IrPdSi₂ [Pmc2₁, orthorhombic] / optB88-vdW / DOS near EF (about ±0.2 eV) 0.216 states/eV per atom
HfTi₂GeO₈ [Cmmm, orthorhombic] / PBEsol0 / photon energy at which the absorption coefficient reaches 10 μm⁻¹ 5.270 eV / reflectance R at λ = 589 nm 13.77 % / refractive index at 589 nm 2.180 / extinction coefficient κ (λ = 589 nm) 0.000 / refractive index at 193 nm 2.236 / extinction coefficient κ (λ = 193 nm) 1.500
RbNdO₂ [R-3m, rhombohedral] / MS-B86bl / average volume per atom 19 Å³/atom [experimental value: volume = 18.70 Å³/atom (diffraction)]
Pb2Sn2SeTe3 [P1], Cl substituting for Se, 1 in 4 / optPBE-vdW (remark: doubtful) / energy of substitution -0.4 eV
scheelite-type CsTcO4 [I41/a], (001) surface, 7.0 Å film / DFT (r2SCAN) / calculated VBM–CBM gap 4.1 eV
Cs₂VF₄ [I4/mmm, tetragonal], (100) facet, film thickness 10.6 Å / HSE03 (remark: not the ground state) / calculated VBM–CBM gap 1.5 eV
SrRh₂As₂ [P2₁/c, monoclinic], (001) facet, film thickness 4.2 Å / DFT-PBEsol / DOS near EF (about ±0.2 eV) 0.942 states/eV per atom
Cd2Zn5Te7 [R3m], Tl substituting for Cd (site 1 of 2), 1 in 6 / r2SCAN+rVV10 (remark: doubtful) / net spin magnetisation per cell 0.334 μ_B / maximum local spin moment 0.059 μ_B
VPt₂Se₄Te₂ [C2/m, monoclinic], Bi_Te, 1 out of 6 / rVV10 (remark: doubtful: this method may have relaxed the cell to another structure than the given one) / DOS near EF (about ±0.4 eV) 0.489 states/eV per atom / spin polarization ratio near the Fermi energy 32.65 % / net spin magnetisation per cell 3.167 μ_B
Sr₅Ga₂Al₃Sn [P-6m2, hexagonal], Pb_Ga, 1 out of 6 / hybrid DFT (HSE06) / DOS near EF (about ±0.4 eV) 0.273 states/eV per atom
Ba₂Au₄Ga₃Sb [P-4m2, tetragonal], Sn_Sb, 1 out of 4 / DFT (LDA) (remark: doubtful: it includes the strain energy of another functional's geometry) / energy of substitution -0.2 eV
CsTlTe [P3m1, trigonal], (11-20) facet, film thickness 12.4 Å / HISS+SOC / electron affinity 2.5 eV
Rb₂LiCrBr₆ [P-3m1, trigonal], (10-10) facet, film thickness 12.6 Å / HISS / net spin moment 0.3 μB per atom
BaSrCrO₄ [P2₁/m, monoclinic] / DFT-PBEsol / net spin moment 0.3 μB per atom
BaNiSnGe2 [I4mm], (100) surface, 6.9 Å film / hybrid DFT (HSE06) / work function φ 3.5 eV
CaRuAsF [P4/nmm] / PET-MAD-S 1.6 (machine-learned potential) / average volume per atom 17 Å³/atom